crystal  symmetry  case  experiment  method  remark  result
CdZn5Se3Te3  P3m1  -  -  Stillinger-Weber (force field)  -  lowest optical phonon at the zone centre (negative if imaginary) 30.63 cm⁻¹
Al₂PCl₂Br  P2/m  -  -  PBE+D3(BJ)  -  density 2.476 g/cm³; mean distance to the nearest neighbour 2.263 Å; lattice constant a 6.676 Å; lattice constant b 3.746 Å; lattice constant c 12.85 Å; β of the conventional cell 100.3 °
SrBaOsO₄ (strontium barium osmium oxide)  I4mm  -  -  MACE-MPA-0 (machine-learned potential)  -  volume 14.8 Å³/atom
LiBaBi  P-62m  -  -  HSE06@PBE  -  theoretical smallest direct gap 1.037 eV
InScO₃ (indium scandium oxide)  R3c  -  -  LDA  -  shear modulus (Hill average) 74.01 GPa; Young's modulus (Hill average) 196.4 GPa; elastic constant C11 315.5 GPa; elastic constant C12 168.2 GPa; elastic constant C13 130.2 GPa
ordered In₀.₇₅Al₀.₂₅Sb  Pm  -  -  LAK  doubtful: the gap is so narrow that the bands may be inverted  electron effective mass 0.02 m_e
GaAlNAs  I-4m2  -  -  PBE  -  density 4.645 g/cm³; mean distance to the nearest neighbour 2.117 Å; lattice constant a 7.207 Å; lattice constant c 10.22 Å
Mo4SSe7  Pm  -  -  PBE+D3(BJ)  -  lattice constant a 5.643 Å; lattice constant b 3.259 Å; lattice constant c 12.65 Å; density 6.916 g/cm³; mean distance to the nearest neighbour 2.493 Å; β of the conventional cell 90.01 °
SrAsFeReO₆  R3  -  -  PBE  -  largest spin moment on one atom 3.500 μB
CeLaTa₂Se₂ (cerium lanthanum tantalum selenide)  P4mm  cell parameters taken from CeLaTa₂Te₂  -  PBE  -  magnetic moment 0.02 μB/atom
bcc Bi  -  -  -  PBE  -  density of states within about 0.2 eV of the Fermi level 0.643 states/eV per atom; mean Fermi velocity 13.71 10⁵ m/s
PdNiGe (palladium nickel germanide)  P4/nmm  -  -  TPSS  doubtful: it includes the strain energy of another functional's geometry  formation energy -0.48 eV/atom
MoTi₄CAs₄  P3m1  -  -  PET-OMat-S (machine-learned potential)  without LO-TO splitting  highest zone-center phonon 526 cm-1
NaLaHf₂O₆ (sodium lanthanum hafnium oxide)  P4/mmm  -  -  SevenNet-0 (machine-learned potential)  -  lowest optical phonon at the zone centre (negative if imaginary) -64.96 cm⁻¹
CdSnO₂ (cadmium tin oxide)  P4mm  under 2 GPa  -  CHGNet 0.3.0+D3(BJ) (machine-learned potential)  doubtful: it relaxed to a cell whose proportions differ from the given one's by over 8%  lowest optical phonon at the zone centre (negative if imaginary) 94.65 cm⁻¹
SnGeGaSb3Te8  Pm  -  -  PET-OMat-S (machine-learned potential)  without LO-TO splitting  highest zone-center phonon 161 cm-1
ZrSiO₄  Cmmm  -  ZrSiO4 (I41/amd): formation enthalpy = -2024 kJ/mol (298 K, NIST-JANAF thermochemical tables)  PBE  -  formation energy -2.81 eV/atom
Y₂CoTiO₆ (yttrium cobalt titanium oxide)  P2₁/c  -  -  PBE+U  -  formation energy -3.33 eV/atom
SnSiO4  P2  at 6 GPa  -  HSE06@PBE  -  theoretical band gap 3.67 eV
ordered ScGa₀.₅Al₀.₅S₃  R3  -  -  HSE06  -  theoretical band gap 2.45 eV
TaSbO₅  I4mm  -  -  r2SCAN  -  formation energy -2.09 eV/atom
AlNbO₄ (aluminum niobium oxide)  P-4m2  -  -  SevenNet-0+D3(BJ) (machine-learned potential)  -  volume 9.8 Å³/atom
ordered Cu₃Sn₀.₅Si₀.₅  Pmm2  uniaxial ε_[010] = +2.4%, ε_⊥ = 0  -  AM05  -  density of states within about 0.2 eV of the Fermi level 0.240 states/eV per atom; energy relative to the unstrained cell 3.944 meV/atom; uniaxial stress, positive in tension 3.963 GPa
Li₂HfWO₆ (lithium hafnium tungsten oxide)  C2  uniaxial [001] strain of +1.6%  -  PBE  doubtful  hole mass (harmonic mean over directions) 2.432 m_e
HfTaSi₂ (hafnium tantalum silicide)  P4/mmm  -  -  LDA  -  theoretical band gap 0.00 eV
NaCl-type CdSe  -  -  bulk modulus = 74 GPa (6-coordinate, high-pressure phase)  PBE+D3  -  bulk modulus 70 GPa
BiPd  Cmc21  +1% biaxial strain in the (001) plane  -  PBE  -  longest distance from Pd to its first shell of neighbours 3.296 Å; strain normal to the (001) plane -1.152 %
DyYV₂O₈ (dysprosium yttrium vanadium oxide)  I-4  cell parameters taken from YInV₂O₈  -  PBEsol  -  magnetic moment 0.42 μB/atom
ordered W₀.₅Mo₀.₅O₂  Cm  under 1.5 GPa  -  LDA  -  volume 10.6 Å³/atom
Ti3NbSi4  Pmmm  -  -  LDA  -  theoretical band gap 0.00 eV
ScZnInO4  R3m  +3% biaxial strain in the (0001) plane  -  r2SCANh  -  theoretical smallest direct gap 3.032 eV
ordered K₁.₅Li₀.₅CrO₄  P-3m1  -  -  PBEsol  doubtful  hole mass (harmonic mean over directions) 2.681 m_e